Computed values

Q: What does r2SCAN+rVV10 give for Pb<sub>2</sub>InTe<sub>2</sub>Br [Cmcm]?
A: The computed bandgap is 0.2 eV.

Task: estimate the G0W0 with spin-orbit coupling result for KTlBr<sub>4</sub> (potassium thallium bromide) [I4mm].
Answer: computed bandgap 3.4 eV

Q: What does hybrid DFT (HSE06) give for Cs4Bi2O5 [P-1]?
A: The computed bandgap is 3.4 eV.

Q: What does hybrid DFT (HSE06) give for pyrochlore neodymium zirconate (remark: 4f levels left out)?
A: The computed bandgap is 5.1 eV.

Q: What does hybrid DFT (HSE06) give for Mg<sub>2</sub>Ti<sub>3</sub>O<sub>8</sub> (magnesium titanium oxide) [P4<sub>3</sub>32]?
A: The computed bandgap is 5.2 eV.

Q: What does DFT (r2SCAN) give for LaHo<sub>3</sub>(OH)<sub>12</sub> [P-6] (remark: 4f levels left out)?
A: The computed bandgap is 4.3 eV.

Task: estimate the DFT (r2SCAN) result for rock-salt PrN [Fm-3m] (remark: 4f levels left out).
Answer: computed bandgap 0.1 eV
In the lab, it shows a smallest direct gap of 1.03 eV (optical absorption edge).

Task: estimate the hybrid DFT (HSE06) result for Ta2O5 [C2/c].
Answer: computed bandgap 4.7 eV
As measured, Ta2O5 (phase not stated) has a band gap of 4.2 eV (300 K).

Task: estimate the DD-r2SCANH result for Si3C3H4 [Imm2].
Answer: computed bandgap 4.5 eV

Q: What does hybrid DFT (HSE06) give for Li<sub>7</sub>TlCo<sub>8</sub>C<sub>32</sub>O<sub>32</sub> [R3m]?
A: The computed bandgap is 4.4 eV.

Task: estimate the hybrid DFT (HSE06) result for CdZnBe<sub>2</sub>Te<sub>4</sub> (cadmium zinc beryllium telluride) [I-4].
Answer: computed bandgap 2.8 eV

Q: What does DD-r2SCANH with spin-orbit coupling give for MgCd<sub>2</sub>ZnS<sub>4</sub> (magnesium cadmium zinc sulfide) [I-42m]?
A: The computed bandgap is 3.5 eV.

Task: estimate the hybrid DFT (HSE06) result for Lu<sub>2</sub>BeO<sub>4</sub> (lutetium beryllium oxide) [Pnma].
Answer: computed bandgap 5.5 eV

Task: estimate the hybrid DFT (HSE06) result for CaF2 [Fm-3m].
Answer: computed bandgap 9.4 eV
As measured, it has a band gap of 12.1 eV.

Task: estimate the DFT (r2SCAN) result for Sc<sub>2</sub>Ta<sub>3</sub>Hg<sub>2</sub>C<sub>4</sub> (scandium tantalum mercury carbide) [P-3m1].
Answer: computed bandgap 0.0 eV

Q: What does hybrid DFT (HSE06) give for Cu<sub>2</sub>Ga<sub>2</sub>Te<sub>3</sub>S [C2]?
A: The computed bandgap is 1.5 eV.